Computed values

Task: estimate the PET-OMat-S (machine-learned potential) result for aluminum arsenide (space group #136) (under uniaxial strain of -2.4% in the [110] direction).
Answer: average lattice thermal conductivity at 300 K 23.35 W/(m K), phonon thermal conductivity κph in the plane normal to c at 300 K 19.32 W/(m K), c-axis component of the lattice thermal conductivity tensor at 300 K 31.41 W/(m K) and lattice thermal conductivity (κxx + κyy + κzz)/3 at 300 K with one isotope per element 23.35 W/(m K)
When unstrained AlAs (F-43m) is measured, the thermal conductivity is 0.91 W/(cm K).

Q: What does r2SCAN meta-GGA give for 2H-AgGaO2 (space group P63/mmc)?
A: The average lattice thermal conductivity at 300 K is 23.22 W/(m K), the phonon thermal conductivity κph in the plane normal to c at 300 K is 21.20 W/(m K), the c-axis component of the lattice thermal conductivity tensor at 300 K is 27.26 W/(m K) and the lattice thermal conductivity (κxx + κyy + κzz)/3 at 300 K with one isotope per element is 23.55 W/(m K).

Q: What does r2SCAN meta-GGA give for wurtzite ZnS (space group P63mc) (-0.8% uniaxial strain along [11-20])?
A: The average lattice thermal conductivity at 300 K is 37.22 W/(m K), the phonon thermal conductivity κph in the plane normal to c at 300 K is 36.99 W/(m K), the c-axis component of the lattice thermal conductivity tensor at 300 K is 37.68 W/(m K) and the lattice thermal conductivity (κxx + κyy + κzz)/3 at 300 K with one isotope per element is 41.50 W/(m K).
When unstrained ZnS (cubic, F-43m) is measured, the thermal conductivity is 0.27 W/(cm K) (300 K). When unstrained ZnS (wurtzite, P63mc) is measured, the thermal conductivity is 27 W/(m K) (in the basal plane). When unstrained ZnS (zincblende, F-43m) is measured, the thermal conductivity is 26.5 W/(m K) (273 K).

Q: What does PET-OMat-S (machine-learned potential) give for ZnCdMg₂O₄ (space group #115) (pressurized to 4 GPa)?
A: The average lattice thermal conductivity at 300 K is 20.03 W/(m K), the phonon thermal conductivity κph in the plane normal to c at 300 K is 25.16 W/(m K), the c-axis component of the lattice thermal conductivity tensor at 300 K is 9.759 W/(m K) and the lattice thermal conductivity (κxx + κyy + κzz)/3 at 300 K with one isotope per element is 21.35 W/(m K).

Task: estimate the PET-OMat-S (machine-learned potential) result for trigonal LN (under uniaxial strain of -1.2% in the [0001] direction).
Answer: average lattice thermal conductivity at 300 K 3.531 W/(m K), phonon thermal conductivity κph in the plane normal to c at 300 K 3.262 W/(m K), c-axis component of the lattice thermal conductivity tensor at 300 K 4.070 W/(m K) and lattice thermal conductivity (κxx + κyy + κzz)/3 at 300 K with one isotope per element 3.535 W/(m K)
When unstrained LiNbO3 (R3c) is measured, the thermal conductivity is 0.042 W/(cm K) (300 K), the thermal conductivity is 4.5 W/(m K) (single crystal, in the basal plane, 300 K) and the thermal conductivity is 4.4 W/(m K) (single crystal, along c, 300 K).

Q: What does DFT (PBEsol) give for gallium(III) phosphide (remark: doubtful)?
A: The average lattice thermal conductivity at 300 K is 103.0 W/(m K) and the lattice thermal conductivity (κxx + κyy + κzz)/3 at 300 K with one isotope per element is 115.3 W/(m K).
Experiment gives it a thermal conductivity of 77 W/(m K) (zincblende, 298 K).

Task: estimate the PET-MAD-S 1.6 (machine-learned potential) result for Y₂CN₂O₂ (space group #164).
Answer: average lattice thermal conductivity at 300 K 9.666 W/(m K), phonon thermal conductivity κph in the plane normal to c at 300 K 10.96 W/(m K), c-axis component of the lattice thermal conductivity tensor at 300 K 7.082 W/(m K) and lattice thermal conductivity (κxx + κyy + κzz)/3 at 300 K with one isotope per element 9.670 W/(m K)

Task: estimate the PET-OMAD-S+D3(BJ) (machine-learned potential) result for tin(IV) sulfide (space group #166).
Answer: average lattice thermal conductivity at 300 K 8.828 W/(m K), phonon thermal conductivity κph in the plane normal to c at 300 K 12.42 W/(m K), c-axis component of the lattice thermal conductivity tensor at 300 K 1.643 W/(m K) and lattice thermal conductivity (κxx + κyy + κzz)/3 at 300 K with one isotope per element 9.087 W/(m K)
As measured, SnS2 (P-3m1) has a thermal conductivity of 3.45 W/(m K) (nanostructure, 16 nm, in the basal plane, 295 K, microfabricated thermoelectric measurement platform).

Q: What does PET-OMat-S (machine-learned potential) give for zinc-blende beryllia (biaxially strained by -3% in the (001) plane)?
A: The average lattice thermal conductivity at 300 K is 417.3 W/(m K), the phonon thermal conductivity κph in the plane normal to c at 300 K is 418.1 W/(m K), the c-axis component of the lattice thermal conductivity tensor at 300 K is 415.5 W/(m K) and the lattice thermal conductivity (κxx + κyy + κzz)/3 at 300 K with one isotope per element is 427.3 W/(m K).
Experiment gives unstrained BeO (P63mc) a thermal conductivity of 250 W/(m K) (substrate). Experiment gives unstrained BeO (bromellite, P63mc) a thermal conductivity of 370 W/(m K) (in the basal plane).

Q: What does PET-OMat-S+D3(BJ) (machine-learned potential) give for lithium arsenide (space group #225)?
A: The average lattice thermal conductivity at 300 K is 4.324 W/(m K) and the lattice thermal conductivity (κxx + κyy + κzz)/3 at 300 K with one isotope per element is 4.372 W/(m K).

Task: estimate the PET-OMat-S (machine-learned potential) result for half-Heusler CoZrSb.
Answer: average lattice thermal conductivity at 300 K 20.82 W/(m K) and lattice thermal conductivity (κxx + κyy + κzz)/3 at 300 K with one isotope per element 22.02 W/(m K)
In experiments on it, the thermal conductivity is 15.13 W/(m K) (polycrystal, 300 K, less the electrons' part, laser flash).

Q: What does DFT (PBEsol) give for AgYTe₂ (space group #156) (remark: doubtful)?
A: The average lattice thermal conductivity at 300 K is 1.214 W/(m K), the phonon thermal conductivity κph in the plane normal to c at 300 K is 1.394 W/(m K) and the lattice thermal conductivity (κxx + κyy + κzz)/3 at 300 K with one isotope per element is 1.216 W/(m K).

Task: estimate the PET-MAD-S 1.6 (machine-learned potential) result for NbFeSb (space group F-43m) (-2% biaxial strain in the (001) plane).
Answer: average lattice thermal conductivity at 300 K 30.41 W/(m K), phonon thermal conductivity κph in the plane normal to c at 300 K 30.73 W/(m K), c-axis component of the lattice thermal conductivity tensor at 300 K 29.76 W/(m K) and lattice thermal conductivity (κxx + κyy + κzz)/3 at 300 K with one isotope per element 30.73 W/(m K)
Experiment gives unstrained NbFeSb (F-43m) a thermal conductivity of 14 W/(m K) (polycrystal, 295 K, laser flash) and a thermal conductivity of 17 W/(m K) (polycrystal, 295 K).

Task: estimate the r2SCAN meta-GGA result for NaLaSe2 (space group P-3m1).
Answer: average lattice thermal conductivity at 300 K 1.991 W/(m K), phonon thermal conductivity κph in the plane normal to c at 300 K 2.543 W/(m K), c-axis component of the lattice thermal conductivity tensor at 300 K 0.888 W/(m K) and lattice thermal conductivity (κxx + κyy + κzz)/3 at 300 K with one isotope per element 2.004 W/(m K)

Q: What does r2SCAN meta-GGA give for CuSr₂LiAs₂ (space group #187) (remark: doubtful: two programs disagree under PBEsol)?
A: The average lattice thermal conductivity at 300 K is 3.797 W/(m K), the phonon thermal conductivity κph in the plane normal to c at 300 K is 4.125 W/(m K), the c-axis component of the lattice thermal conductivity tensor at 300 K is 3.143 W/(m K) and the lattice thermal conductivity (κxx + κyy + κzz)/3 at 300 K with one isotope per element is 3.880 W/(m K).

Q: What does PET-OMat-S (machine-learned potential) give for ordered In₀.₇₅Ga₀.₂₅P (space group #115)?
A: The average lattice thermal conductivity at 300 K is 38.07 W/(m K), the phonon thermal conductivity κph in the plane normal to c at 300 K is 40.18 W/(m K), the c-axis component of the lattice thermal conductivity tensor at 300 K is 33.86 W/(m K) and the lattice thermal conductivity (κxx + κyy + κzz)/3 at 300 K with one isotope per element is 38.66 W/(m K).

Task: estimate the PET-OMat-S (machine-learned potential) result for CuAu-ordered GaAlAs2 (space group P-4m2).
Answer: average lattice thermal conductivity at 300 K 33.49 W/(m K), phonon thermal conductivity κph in the plane normal to c at 300 K 34.42 W/(m K), c-axis component of the lattice thermal conductivity tensor at 300 K 31.61 W/(m K) and lattice thermal conductivity (κxx + κyy + κzz)/3 at 300 K with one isotope per element 34.00 W/(m K)
In experiments on Al0.5Ga0.5As (alloy, F-43m), the thermal conductivity is 11 W/(m K) (alloy).

Q: What does r2SCAN meta-GGA give for MgZnTe2 (space group P-4m2) (3 + 3 superlattice)?
A: The average lattice thermal conductivity at 300 K is 10.12 W/(m K), the phonon thermal conductivity κph in the plane normal to c at 300 K is 10.96 W/(m K), the c-axis component of the lattice thermal conductivity tensor at 300 K is 8.448 W/(m K) and the lattice thermal conductivity (κxx + κyy + κzz)/3 at 300 K with one isotope per element is 10.50 W/(m K).

Task: estimate the r2SCAN meta-GGA result for Li3TaO4 (space group C2/m) (-2% biaxial strain in the (001) plane).
Answer: average lattice thermal conductivity at 300 K 9.306 W/(m K) and lattice thermal conductivity (κxx + κyy + κzz)/3 at 300 K with one isotope per element 9.344 W/(m K)

Task: estimate the PET-OMat-S+D3(BJ) (machine-learned potential) result for aluminum antimonide.
Answer: average lattice thermal conductivity at 300 K 40.01 W/(m K) and lattice thermal conductivity (κxx + κyy + κzz)/3 at 300 K with one isotope per element 40.72 W/(m K)
When AlSb (F-43m) is measured, the thermal conductivity is 56 W/(m K) (300 K).

Task: estimate the PET-OMat-S (machine-learned potential) result for InAl2N3 (space group P3m1) (-2% uniaxial strain along [0001]).
Answer: average lattice thermal conductivity at 300 K 73.70 W/(m K), phonon thermal conductivity κph in the plane normal to c at 300 K 88.29 W/(m K), c-axis component of the lattice thermal conductivity tensor at 300 K 44.54 W/(m K) and lattice thermal conductivity (κxx + κyy + κzz)/3 at 300 K with one isotope per element 74.17 W/(m K)

Task: estimate the PET-OMat-S (machine-learned potential) result for InKTe₂ (space group #140).
Answer: average lattice thermal conductivity at 300 K 0.945 W/(m K), phonon thermal conductivity κph in the plane normal to c at 300 K 0.462 W/(m K), c-axis component of the lattice thermal conductivity tensor at 300 K 1.911 W/(m K) and lattice thermal conductivity (κxx + κyy + κzz)/3 at 300 K with one isotope per element 0.952 W/(m K)

Task: estimate the r2SCAN meta-GGA result for fluorite-type strontium chloride (space group #225).
Answer: average lattice thermal conductivity at 300 K 2.910 W/(m K) and lattice thermal conductivity (κxx + κyy + κzz)/3 at 300 K with one isotope per element 2.933 W/(m K)
In experiments on it, the thermal conductivity is 2.11 W/(m K) (ceramic, 300 K, hot-pressed, impure, corrected for 3 vol% TiO2 opacifier).

Task: estimate the PET-OMat-S (machine-learned potential) result for Ga₅InAs₆ (space group #25).
Answer: average lattice thermal conductivity at 300 K 15.47 W/(m K) and lattice thermal conductivity (κxx + κyy + κzz)/3 at 300 K with one isotope per element 15.61 W/(m K)